DFT results

trigonal intermetallic Mg3Y3Rh2Zn (P31m), neutral oxygen at an interstitial site, 27-atom cell, μi = μi(pure element) | r2SCAN meta-GGA | energy of formation: -4.51 eV
trigonal Ga3N2P (P3m1), neutral gallium-site vacancy (next to 3 N), cell size N_atoms = 24 | r2SCAN meta-GGA | average outward relaxation of the first-neighbor shell around the defect: 0.186 Å | max. displacement of host atoms: 0.279 Å
triclinic InGa7TeSe7 (P1), neutral selenium-site vacancy (site 5 of 7), cell size N_atoms = 32 | r²SCAN0 | computed max. energy gap near EF: 1.400 eV | computed E_gap (HOMO-LUMO): 1.400 eV
Heusler Co2FeSi | HSEsol | D(E) averaged from about 0.4 eV below to about 0.4 eV above EF: 0.111 states/eV per atom | near-EF spin polarization: 99.85 % | highest spin magnetic moment among all atomic sites: 3.291 μB; vs measured: ordered moment = 2.6 μB (L2_1 full Heusler, for Fe, 300 K, XMCD at L2)
tetragonal intermetallic Nb14FePt (P4/mmm), neutral niobium-site vacancy (site 3 of 5), cell size N_atoms = 32 | r2SCAN meta-GGA | average outward relaxation of the first-neighbor shell around the defect: -0.092 Å | max. displacement of host atoms: 0.095 Å
tetragonal MoGeSi (P4/nmm), (101) surface, slab thickness = 12.4 Å | PET-OMat-S (machine-learned potential) | specific surface energy: 1.73 J m⁻²
orthorhombic Ti3Pt3GeSi2 (Imm2) | HISS | computed max. energy gap near EF: 1.828 eV | computed E_gap (HOMO-LUMO): 1.828 eV
tetragonal intermetallic TaRh (P4/nmm) | r²SCAN-L | ΔEf: -0.40 eV/atom
rhombohedral ordered Hf0.25Zr0.75Se2 (R-3m), neutral hafnium-on-zirconium antisite defect, 24-atom cell, μi = μi(pure element) | r²SCAN+D3(BJ) | energy of formation: 0.07 eV
tetragonal mercury zinc telluride HgZn2Te3 (I-4m2), (100) surface, slab thickness = 8.8 Å | HSE12 | VBM depth below vacuum: 5.68 eV
tetragonal intermetallic Fe2PtPdNi2 (P4/mmm), (110) surface, slab thickness = 3.7 Å | HSE06 hybrid DFT | computed band-gap energy: 0.00 eV
tetragonal intermetallic FeIr2Al4 (P4/mmm) | PET-OMat-S (machine-learned potential) | ΔEf: -0.67 eV/atom
monoclinic barium strontium magnesium arsenide BaSr2Mg2As4 (C2/m) | PET-OMat-S (machine-learned potential) | vt (polycrystal): 2.380 km/s | Debye characteristic temperature from elastic data: 258.4 K
monoclinic cadmium sulfide CdS (Cm), phosphorus-on-sulfur substitution (site 4 of 6), 1 out of 24 | HSE06 hybrid DFT (remark: doubtful: the cells may be in different spin or electronic states, so their differences needn't come from the stated change) | computed max. energy gap near EF: 1.683 eV | total spin magnetic moment of the cell: 0.000 μB | highest spin magnetic moment among all atomic sites: 0.000 μB; vs measured: undoped CdS (phase not stated): band gap = 2.43 eV (298 K, direct, bulk value)
tetragonal intermetallic WCr2 (I4/mmm), (001) surface, slab thickness = 17.6 Å | DFT (PBEsol) | D(E) averaged from about 0.2 eV below to about 0.2 eV above EF: 0.783 states/eV per atom | near-EF spin polarization: 6.39 % | highest spin magnetic moment among all atomic sites: 2.080 μB
AsP5, Sb substituting for P (site 2 of 5) in a sheet, 1 in 25 | DFT-LDA | computed max. energy gap near EF: 0.753 eV | computed E_gap (HOMO-LUMO): 0.753 eV
Zr5Ni2 (C2/c) | WC | D(E) averaged from about 0.4 eV below to about 0.4 eV above EF: 1.191 states/eV per atom
orthorhombic calcium iron oxide CaFe3O5 (Cmcm) | PET-OMat-S (machine-learned potential) | cell volume per atom: 11.1 Å3/atom; vs measured: volume = 10.62 Å³/atom (diffraction)
monoclinic scandium hafnium telluride ScHf3Te8 (C2/m), neutral nitrogen at an interstitial site, 24-atom cell, μi = μi(pure element) | MS-PBEl (remark: doubtful: it includes the strain energy of another functional's geometry) | energy of formation: 0.62 eV
orthorhombic zirconium zinc oxide Zr2ZnO (Cmcm) | DFT (PBEsol) | cell volume per atom: 15.0 Å3/atom
Co4Pt3Ni (Immm), (010) surface, 9.3 Å film | DFT (PBEsol) | net magnetic moment μ: 1.15 μB/atom
tetragonal intermetallic Zr2Rh2In (P4/mbm) | HSE06 hybrid DFT | D(E) averaged from about 0.4 eV below to about 0.4 eV above EF: 0.509 states/eV per atom
rhombohedral barium nickel oxide BaNi4O8 (R-3m) | PBEsol+SOC | D(E) averaged from about 0.4 eV below to about 0.4 eV above EF: 0.607 states/eV per atom | highest spin magnetic moment among all atomic sites: 1.068 μB | largest single-atom μ_orb (magnitude): 0.081 μB
Ru3RhCo3 (R3m) | r2SCAN meta-GGA | D(E) averaged from about 0.2 eV below to about 0.2 eV above EF: 1.006 states/eV per atom | near-EF spin polarization: -11.91 % | highest spin magnetic moment among all atomic sites: 2.052 μB